| Formula | Symmetry | Method | Remark | Calculated bandgap energy [eV] | experiment |
|---|---|---|---|---|---|
| tetragonal Al4BeCl2Na8O24Si7 | P-4 | HSE | - | 6.2 | - |
| orthorhombic BMgO4Sc | Pnma | DD-r2SCANH | - | 8.1 | - |
| monoclinic GeO8P2Sr | C2/m | HSE | - | 6.5 | - |
| monoclinic KO8Pt4 | C2/m | HSE | - | 2.1 | - |
| tetragonal ordered Mg0.25Zn0.75Se | I-42m | HSE | - | 2.7 | - |
| CaFeF5 | P21/c | r²SCAN | - | 2.6 | - |
| orthorhombic germanium selenide | - | DD-RSH-CAM with spin-orbit coupling | - | 1.3 | band gap 1.13 eV (single crystal, room-temperature absorption) |
| monoclinic strontium orthosilicate | - | HSE | - | 6.3 | - |
| hexagonal GaN5Sr6 | P6_3/mcm | evGW0 | - | 1.4 | - |
| monoclinic MnS6Ti2 | C2/m | HSE | - | 0.7 | - |
| orthorhombic dicalcium silicide | - | HSE | - | 0.7 | band gap 0.9 eV (298 K, from conductivity slope or optical absorption edge, not stated which) |
| cubic ordered Cd0.25Zn0.75S | P-43m | HSE | - | 2.9 | Cd0.25Zn0.75S (alloy, P63mc): band gap 3.2 eV (film, optical absorption) |
| tetragonal GeIn2Te | I-42d | HSE06+D3 | - | 0.7 | - |
| orthorhombic CaF7TlZr | Cmcm | HSE | - | 6.7 | - |
| rhombohedral AlCdSbTe | R3m | r2SCANh | - | 1.9 | - |
| ZnBeSi2N4 | I-4 | HSE | - | 4.8 | - |
| MgHfO3 | R3c | HSE | - | 7.0 | - |
| rhombohedral InSb3Te6 | R3m | HSE06+D3 | - | 0.0 | - |
| monoclinic CdNpO4 | C2/m | HSE | - | 2.5 | - |
| monoclinic PZT 75/25 | Pm | r²SCAN | - | 3.2 | - |
| tetragonal MgP4Si2Zn | I-4 | DD-r2SCANH with spin-orbit coupling | - | 2.2 | - |
| tetragonal MoO6Sn2 | P4_2/mnm | HSEsol | - | 1.8 | - |
| monoclinic Ba3P6Si4 | P2_1/m | r²SCAN | - | 0.7 | - |
| triclinic F2N2O4Xe | P-1 | HSE | - | 3.9 | - |
| orthorhombic Ba2InO | Cmcm | rev-vdW-DF2 | - | 0.0 | - |
| trigonal Mg4Mo2O9 | P-3c1 | HSEsol | - | 1.4 | - |
| tetragonal AlCd2CuS4 | I-4 | DD-RSH-CAM with spin-orbit coupling | - | 3.0 | - |
| Zr2(PO4)2(SeO4) | Pc | DD-RSH-CAM with spin-orbit coupling | - | 8.1 | - |
| trigonal Al3Cl12Ho | P3_112 | HSE | 4f levels left out | 5.8 | - |
| keatite (silica) | - | HSE | - | 7.6 | SiO2 (phase not stated): band gap 9.0 eV (indirect) |
| Cu2MgSnSe4 | I-4 | HSE | - | 1.1 | - |
| monoclinic Al2Te6Zn3 | C2 | G0W0 with spin-orbit coupling | - | 2.5 | - |